DFT results

According to rev-vdW-DF2, Ba2BiTaO6 (space group Pmm2, orthorhombic) has a V/N of 17.7 Å³/atom. At the r2SCAN+rVV10 level, gray arsenic (space group R-3m, rhombohedral) (at 2 GPa, started as C2/m) (remark: doubtful: so small a gap may close between the k-points) shows a theoretical energy band gap of 0.04 eV. In experiments on As (grey amorphous) at ambient pressure, the band gap is 1.2 eV (300 K). At the r²SCAN level, Nb4Se3 (space group R-3m, rhombohedral) (remark: doubtful: it includes the strain energy of another functional's geometry) shows an E_f of -0.31 eV atom⁻¹. At the PBE+D3(BJ) level, Be3CdO4 (space group I-42m, tetragonal) shows a V/N of 8.8 Å³/atom. At the CHGNet 0.3.0 (machine-learned potential) level, Mn3Co6Ga2Sn (space group P-3m1) (-3.6% uniaxial strain along [0001], other dimensions held) shows a strain energy Es of 12.78 meV/atom and a σ_uniaxial (tensile > 0) of -9.773 GPa. According to rVV10, VSnTe4 (space group P2/m, monoclinic) has a unit-cell parameter a of 6.233 Å, a length of lattice vector b of 3.871 Å, a c-axis lattice parameter of 7.531 Å, a theoretical density of 6.242 g/cm^3, an average distance from each atom to its closest neighbor of 2.789 Å and an interaxial angle β in the conventional cell of 95.31 degrees. According to PBE+U, V2Fe2Al2O9 (space group P2, monoclinic) has a V/N of 12.9 Å³/atom. At the PBE+D3(BJ) level, sodium indate (space group R-3m, rhombohedral) shows a theoretical energy band gap of 0.90 eV. Experiment gives NaInO2 (rhombohedral delafossite, R-3m) a band gap of 3.9 eV (powder, diffuse reflectance spectroscopy). At the LDA (VWN) level, ordered Hf0.5Ti0.5S2 (space group P3m1, trigonal) shows an average electron effective mass of 0.98 m_0. At the GGA-PBE level, Fe5B2Si (space group I4/mcm) (-1.6% biaxial strain in the (001) plane) (remark: doubtful) shows a strain energy Es of 5.268 meV/atom. According to GGA-PBE, YReRu2Si2 (space group Cmmm, orthorhombic) has an E_f of -0.51 eV atom⁻¹. At the GGA-PBEsol level, Al8P3As5 (space group Amm2) (on the lattice of Ga8P3As5) shows a theoretical minimum direct energy gap of 1.270 eV.